DFT results

[GGA-PBEsol] ScWRu (No. 74) (remark: doubtful): mean distance to the nearest neighbour = 2.715 Å, lattice constant c = 7.088 Å
[GAM] In3Al4AsP6 (No. 160): mean electron effective mass = 0.42 m_e
[r²SCAN] In3As2Sb (No. 71), +3% biaxial strain parallel to (001), zero out-of-plane strain: density of states within about 0.2 eV of the Fermi level = 0.576 states/eV per atom, energy relative to the unstrained cell = 18.36 meV/atom, mean in-plane stress, positive in tension = 3.629 GPa
[r²SCAN] BaVAs2O8 (No. 12): volume = 14 Å³/atom; vs experiment: BaVAs2O8 (P21/c): volume 13.99 Å³/atom (diffraction)
[GGA-PBEsol] CaAgAs (P-62m): calculated band gap = 0.0 eV
[PET-OMat-S (machine-learned potential)] MnIr4CuAl2 (No. 123): shear modulus (Hill average) = 100.3 GPa, Young's modulus (Hill average) = 262.0 GPa, elastic constant C11 = 384.4 GPa, elastic constant C12 = 105.2 GPa, elastic constant C13 = 182.6 GPa, elastic constant C33 = 312.0 GPa
[TM] Cu4STe3 (P4mm): density of states within about 0.2 eV of the Fermi level = 0.582 states/eV per atom
[HSE06] MgIn2SeSTe2 (P1), P1 order with 67% unlike pairs: volume = 32 Å³/atom
[sX-LDA] HfZr2STe5 (No. 8), +1% isotropic strain within the (001) plane: density of states within about 0.2 eV of the Fermi level = 0.149 states/eV per atom
[MACE-MPA-0 (machine-learned potential)] AgAu3Ga4O8 (No. 166): volume = 13 Å³/atom
[r²SCAN] Ca5N2SeS (Cm): mean electron effective mass = 0.35 m_e
[r2SCAN+D3(BJ)] C26H16 (No. 2), at 2 GPa (remark: without LO-TO splitting): highest zone-center phonon frequency = 3213 cm-1
[GGA-PBEsol] MnAuIn (No. 107): formation energy = 0.1 eV/atom
[WC] CrCu2 (I4/mmm), on the lattice of CrAu2: density of states within about 0.4 eV of the Fermi level = 0.586 states/eV per atom, largest spin moment on one atom = 3.432 μB
[HSE06] La3Pd4Cu4 (No. 71), +0.5% uniaxial deformation along [100]: calculated band gap = 0.0 eV
[GGA-PBEsol] ZnAl2SnO6 (No. 146), R3 atomic arrangement with 77% mixed pairs: mean electron effective mass = 0.31 m_e